Computed values

r²SCAN run on Fe3Ir2Pt in P4/mmm finished: largest spin moment within a sphere = 3.29 μB
r²SCAN run on tantalum monophosphide (TaP) in I41md finished: shear modulus = 128 GPa, Young's modulus = 320 GPa, Poisson ratio = 0.25, density = 11.2 g/cm³, hydrostatic bulk modulus = 213 GPa, universal anisotropy index = 0.34 [expt.: density 11.143 g/cm³ (X-ray), bulk modulus 225 GPa (synchrotron XRD in a diamond anvil cell)]
r²SCAN run on tellurium(IV) oxide (TeO2) in Fdd2 finished: bulk over shear modulus = 1.61, longitudinal sound speed = 3.56 km/s, transverse sound speed = 2.07 km/s, mean sound speed = 2.30 km/s, Debye temperature = 272 K, minimum lattice thermal conductivity = 0.68 W/(m K) [expt.: TeO2 (P41212): transverse speed of sound 0.617 km/s (slow shear mode); TeO2 (P43212): mean speed of sound 1.907 km/s (single crystal, 303 K), Debye temperature 231.9 K (single crystal, 303 K, from elastic constants, resonant ultrasound elastic constants); TeO2 (tetragonal, P41212): longitudinal speed of sound 3.512 km/s (298 K, Hill average from single-crystal constants, ultrasonic pulse)]
r2SCAN+rVV10 shifted to the HSE06 gap run on Tl8PaSe6 in R-3 finished: calculated onset above band gap = 0.10 eV, onset of direct absorption at 10 per μm = 3.10 eV, direct absorption at 589 nm = 1.4 per μm, efficiency of an ideal solar cell 0.5 μm thick by direct absorption = 22.2 %